Simulation summary

| crystal | space group | case | experiment | functional | remark | result |
|---|---|---|---|---|---|---|
| PdNiSn$_{4}$ | R-3m, No. 166 | - | - | PBEsol | without LO-TO splitting | highest zone-center phonon 169 cm⁻¹ |
| zircon-type LuPO4 | I41/amd | at 16 GPa | LuPO4 (I41/amd) at ambient pressure: volume 11.44 Å³/atom (298 K, diffraction) | PBEsol | - | volume 10.5 Å³ per atom |
| NiCuIn4 | P4/mmm | - | - | SevenNet-0 (machine-learned potential) | - | shear modulus (Hill average) 17.88 GPa; Young's modulus (Hill average) 49.50 GPa; elastic constant C11 92.01 GPa; elastic constant C12 61.69 GPa; elastic constant C13 59.26 GPa; elastic constant C33 95.94 GPa |
| Ga$_{3}$Al$_{2}$N$_{3}$P$_{2}$ | R3m, No. 160 | - | - | HISS | - | volume 14.1 Å³ per atom |
| TiSi$_{3}$C$_{4}$ | R3m, No. 160 | at 16 GPa | - | RS-DDH | - | computed smallest direct gap 2.295 eV |
| Sr$_{2}$Li$_{3}$Al$_{4}$Si | P-4m2, No. 115 | - | - | r2SCAN | - | density 2.525 g/cm³; mean distance to the nearest neighbour 2.796 Å; lattice constant a 4.253 Å; lattice constant c 12.08 Å; mean distance from the Li site to its first shell of neighbours 2.708 Å |
| Cu$_{2}$Al$_{5}$ | C2/m, No. 12 | - | - | r2SCAN | - | volume 14.5 Å³ per atom |
| BaSr$_{2}$In$_{4}$O$_{9}$ | R32, No. 155 | - | - | r2SCAN | - | static dielectric constant 18.8 |
| ScHfZnCd | P4mm, No. 99 | - | - | r2SCAN | - | formation energy -0.23 eV per atom |
| KNaTeBr$_{4}$Cl$_{2}$ | C2, No. 5 | - | - | HSE06 | doubtful: it includes the strain energy of another functional's geometry | energy of mixing from KNaTeBr6 and KNaTeCl6 in the P312 structure 0.252 meV/atom |
| AgPt | P4/mmm, No. 123 | 3:3 superlattice | - | r2SCAN | - | resistivity times mean free path, ρλ (along c) 16.21 10⁻¹⁶ Ω m² |
| CsRb3Au2Bi2 | Pm | - | - | mBEEF | - | electron effective mass 0.25 electron masses |
| GaAl$_{2}$BSb$_{4}$ | Pm, No. 6 | - | - | r²SCAN+SOC | - | hole mass (harmonic mean over directions) 0.118 m_e; energy of mixing from GaAl3Sb4 and GaB3Sb4 in the Pmm2 structure 61.40 meV/atom |
| Au3Sb | I4/mmm | - | - | HSE06 | - | volume 19.4 Å³ per atom |
| rock-salt ZnO | Fm-3m | -0.5% uniaxial strain along [111] | unstrained ZnO (P63mc): electronic permittivity 3.7 (optical frequencies); unstrained ZnO (zincite, P63mc): refractive index 2.013 (at 589 nm), size of the birefringence 0.016 (at 589 nm, natural crystal, 99.63% ZnO) | PBEsol | - | lowest optical phonon at the zone centre (negative if imaginary) 236.7 cm⁻¹; mean electronic relative permittivity 5.411; long-wavelength refractive index (mean over directions) 2.326; birefringence (extraordinary less ordinary index) -0.004 |
| MoPtAl$_{2}$ | P4/mmm, No. 123 | -3% (001) biaxial strain, out-of-plane dimension fixed | - | rev-vdW-DF2 | - | lowest optical phonon at the zone centre (negative if imaginary) 126.1 cm⁻¹ |
| Mg$_{2}$HgZn$_{2}$O$_{5}$ | R3m, No. 160 | at 3 GPa | - | r²SCAN+D3(BJ) | - | volume 12.3 Å³ per atom |
| RbNa$_{2}$As | R-3m, No. 166 | - | - | PBEsol | - | shear modulus (Hill average) 9.87 GPa; Young's modulus (Hill average) 23.51 GPa; elastic constant C11 50.01 GPa; elastic constant C12 12.62 GPa; elastic constant C13 4.66 GPa; elastic constant C33 8.97 GPa |
| CuPt-ordered In$_{2}$SbAs | R3m, No. 160 | - | InAs0.50Sb0.50 (alloy, zinc blende, F-43m): band gap 0.11 eV (film, 5 K, magneto-infrared transmission) | PBEsol | - | computed band gap 0.00 eV |
| Rb$_{2}$SrOsO$_{6}$ | Fm-3m, No. 225 | - | - | MACE-MPA-0 (machine-learned potential) | - | volume 16.8 Å³ per atom |
| ReRu$_{2}$ | P6$_{3}$/mmc, No. 194 | - | - | PET-OMat-S (machine-learned potential) | - | lowest optical phonon at the zone centre (negative if imaginary) 65.26 cm⁻¹ |
| AlBP$_{2}$ | R3m, No. 160 | at 1.5 GPa | - | PBEsol | - | volume 15.6 Å³ per atom |
| In$_{5}$Ga$_{2}$P$_{5}$As$_{2}$ | R3m, No. 160 | at 2 GPa | - | r²SCAN+D3(BJ)-ATM | - | volume 24.0 Å³ per atom |
| AgAuIn$_{2}$ | Amm2, No. 38 | keeping the AgZnIn$_{2}$ lattice | - | r²SCAN+SOC | doubtful | mean Fermi velocity 11.58 10⁵ m/s |